crystal & space group & method & r2SCAN volume at 300 K including vibrational effects [Å³/atom] & experimental value \\
\hline
Nd4Zn12PbSnGe4 & Pmm2, orthorhombic & r2SCAN, at 300 K with vibrations & 20.05 & - \\
corundum-type Mg4Ta2O9 & - & r2SCAN, at 300 K with vibrations & 10.90 & volume 10.82 Å³/atom (diffraction) \\
monoclinic AlNbO4 & C2/m, monoclinic & r2SCAN, at 300 K with vibrations & 11.85 & - \\
TaNbNi6 & P4/mmm, tetragonal & r2SCAN, at 300 K with vibrations & 12.14 & - \\
EuCuIn4 & Cmcm, orthorhombic & r2SCAN, at 300 K with vibrations & 23.92 & volume 23.38 Å³/atom (diffraction) \\
Ni2HgAl3 & R-3m & r2SCAN, at 300 K with vibrations & 15.43 & - \\
SrN2 & I4/mmm, tetragonal & r2SCAN, at 300 K with vibrations & 15.74 & - \\
HoTm6S8 & Fm-3m, cubic & r2SCAN, at 300 K with vibrations & 21.26 & - \\
BeBO3 & P21/c & r2SCAN, at 300 K with vibrations & 10.63 & - \\
Be2GeO4 & P21/c, monoclinic & r2SCAN, at 300 K with vibrations & 9.56 & - \\
rock salt MnSe & - & r2SCAN, at 300 K with vibrations & 20.24 & volume 20.66 Å³/atom (diffraction) \\
LuScO3 & R-3, rhombohedral & r2SCAN, at 300 K with vibrations & 12.72 & - \\